DFT results

Q: What does PET-OMat-S (machine-learned potential) give for Mg<sub>2</sub>Cu (P4/mmm, no. 123)?
A: The E<sub>f</sub> is 0.02 eV/atom.
When Mg2Cu (Fddd) is measured, the formation enthalpy is -26.4 kJ/mol, or -0.09121 eV/atom (powder, solution calorimetry in liquid tin).

Q: What does DFT (PBEsol) give for Sr<sub>2</sub>CoH<sub>5</sub> (I4mm, no. 107)?
A: The bulk modulus is 46 GPa.

Q: What does SCAN+rVV10 give for PbMgS<sub>2</sub> (I-42d, no. 122)?
A: The hole conductivity effective mass (directional harmonic mean) is 0.749 m0.

Q: What does hybrid DFT (HSE06) give for AuAl3In2Se8 (P-4) (on the lattice of AgAl3In2Se8)?
A: The strong-absorption onset (α = 10 μm⁻¹) is 3.246 eV, the reflectance R at λ = 589 nm is 20.57 %, the refractive index n (λ = 589 nm) is 2.649, the optical constant k at λ = 589 nm is 0.159, the refractive index n (λ = 193 nm) is 2.480 and the optical constant k at λ = 193 nm is 1.563.